Computed values

- cubic Ba2O6TiZr (space group Fm-3m): hybrid DFT (HSE06) calculated band gap 3.83 eV; vs experimental value: Ba2O6TiZr (alloy, Pm-3m): band gap 3.3 eV (diffuse reflectance)
- monoclinic Ag3Cl5Na2 (space group C2/m), (010) face, 5.9-Å-thick slab: DFT (PBEsol) calculated band gap 1.98 eV
- zinc-blende CTi, (110) face, 8.3-Å-thick slab: DFT (PBEsol) (remark: doubtful: the gap is so narrow that the bands may be crossed or inverted) calculated band gap 0.07 eV
- monoclinic AlB3N3P (space group Cm), (010) face, 7.0-Å-thick slab: vdW-DF-C09 calculated band gap 0.84 eV
- AgPb4O4Cl (space group P4/n), sheet, 1 layer: optB88-vdW calculated band gap 2.77 eV
- hexagonal C6Hf5Sn (space group P-62m): DFT (PBE) calculated band gap 0.00 eV
- MoSe6Te2W3, two-dimensional (2D) nanosheet: HSE06@PBE calculated band gap 1.79 eV
- CaSnF2I2 (space group P4mm): HSE06@PBE calculated band gap 2.86 eV